r²SCAN gives zinc-blende AgI an energy of formation of -0.31 eV/atom. Experimentally, it has a formation enthalpy of -14.91 kcal/mol (zinc blende (γ)).
HSE06 gives BaSrCaWO6 [F-43m] a calculated band gap of 4.27 eV.
GGA-PBE gives LaGd₂Fe intermetallic [Pnma] a net moment of 3.60 μB/atom.
r²SCAN gives CsLiFeS₂ (cesium lithium iron sulfide) [C2/m] a volume of 23.1 Å³/atom.
r2SCAN+rVV10 gives LiAu₃S₂ (lithium gold sulfide) [Ibam] a volume of 20.8 Å³/atom.
r2SCANh predicts that Ba₂N₂(CN₂) [P2/c] has an energy of formation of -0.80 eV/atom.
r2SCAN+D4 predicts that BiTeI [Pnma] has an energy of formation of -0.38 eV/atom. Experimentally, BiTeI (P3m1) has a formation enthalpy of -82.58 kJ/mol (298 K, EMF data of Aliev and Babanly 2008).
r²SCAN gives Cu₃BO₃ [R32] a density of 5.79 g/cm³, a cohesive energy of 4.81 eV/atom and a states at Fermi level of 0.318 per eV per atom.
PBE0 predicts that cubic RbCdF3 [Pm-3m] has a volume of 17.5 Å³/atom.
r²SCAN predicts that Hf₂Zr₃Sn₃ intermetallic [P6₃/mcm] has a density of 9.15 g/cm³, an energy above competing phases of -14 meV/atom, a cohesive energy of 5.51 eV/atom and a states at Fermi level of 0.48 per eV per atom.
r2SCAN+U gives NiAl₃O₆ (nickel aluminum oxide) [P1] (remark: the magnetic order is undecided) a largest atomic moment of 0.99 μB, a magnetisation of 0.13 T and a lead of parallel spins over the best other order of 1 meV per magnetic atom.
HSE06 predicts that β-KSiH3 [Pnma] has a calculated least direct gap of 3.24 eV.
r2SCAN+rVV10 predicts that Bi₂Te₃ (bismuth telluride) [P-3m1] has a density of 7.46 g/cm³, an energy above competing phases of -59 meV/atom and a cohesive energy of 2.79 eV/atom. When Bi2Te3 (R-3m) is measured, the cohesive energy is 2.34 eV per atom (heats of formation). When Bi2Te3 (tetradymite, R-3m) is measured, the density is 7.7 g/cm³.
r2SCAN+U+rVV10 predicts that KVBr3 [P63/mmc] has a largest atomic moment of 2.53 μB, a magnetisation of 0.00 T and a lead of parallel spins over the best other order of -97 meV per magnetic atom.
GGA-PBE gives AgNbS₂ (silver niobium sulfide) [P6₃/mmc] a volume of 19.3 Å³/atom.
r²SCAN predicts that GdRuGe [Pnma] has a bulk modulus of 126 GPa.